First-principles data

the Boltzmann equation for a metal (on r²SCAN's electron-phonon coupling, with PBEsol's spin-orbit correction) predicts that Mo4ZrHf [F-43m] has a conduction-electron mean free path at 300 K calculated with r2SCAN plus any correction for spin-orbit interaction of 10.4 nm, a phonon contribution to the electrical resistivity at 300 K of 12.80 μΩ-cm, a r2SCAN square-wire resistivity ρ (w = 8 nm, T = 300 K, any SOC correction included) of 28.8 μΩ-cm, a Drude relaxation time at 300 K (r2SCAN, with any spin-orbit correction) of 14.8 fs, a resistivity along the most resistive direction divided by that along the least resistive (r²SCAN, any spin-orbit correction included) of 1.00 and a lowest principal value of ρ_e-ph at 300 K from r2SCAN with any correction for spin-orbit interaction of 12.80 μΩ-cm. r²SCAN+rVV10 predicts that PmMgIn2 [P4/mmm] has a formation enthalpy of -0.55 eV per atom. r²SCAN+rVV10 gives Ce2Rb2S5 [Cmce] a modulus of elasticity in shear of 21 GPa and an E-modulus of 54 GPa. a Pourbaix diagram (r²SCAN, with tabulated energies of ions and oxides) gives Zr3Sc [P63/mmc] (pH: 7) an aqueous decomposition free energy ΔG_pbx at 1.23 V and pH 7 of 10.46 eV per atom, an atomic fraction lost to dissolution or gas evolution at pH 7 and 1.23 V (excluding O and H) of 0.00 % and a PBR based on oxygen-containing solid products (pH 7, 1.23 V) of 1.4. r²SCAN+rVV10 predicts that HgTe [F-43m] has a crystallographic density D_x of 7.83 g cm⁻³, an energy relative to competing phases of -160 meV/atom, a cohesion energy of 1.76 eV per atom and a total density of states (TDOS) at E_F of 0.00 per eV per atom. Measurements on it find a density of 8.2 g/cm³ (300 K) and a cohesive energy of 1.65 eV per atom. r²SCAN+rVV10 gives Sc2YTe [Cmcm] (remark: the magnetic order is undecided) a total magnetic moment per atom of 0.23 μB/atom. HSE06 with spin-orbit coupling where it matters, at 300 K gives AgLa3GeS7 [P63] an electron density-of-states effective mass (HSE06) of 1.57 m₀. DFT (r2SCAN) gives the (3-2-12) tricalcium aluminate surface [R-3] (remark: perhaps lowered by a distortion) a γ_surf of 1.39 J/m2. DFT (r2SCAN) predicts that SnAg2BaSe4 [Ama2] has a total magnetic moment per atom of 0.00 μB/atom. TASK gives Sn3SrS4 [Pm] a calculated difference between the minimum direct gap and the fundamental gap with the TASK functional of 0.00 eV. vdW-DF3-opt2 gives InGeSe [R-3m] a formation enthalpy of -0.31 eV per atom. strained cells' levels (r²SCAN, without spin-orbit coupling) gives SbAsTe3 [C2/m] (temperature: 900, bands: hse06, carriers: holes, doping: 19) a DP constant for holes of 2.8 eV.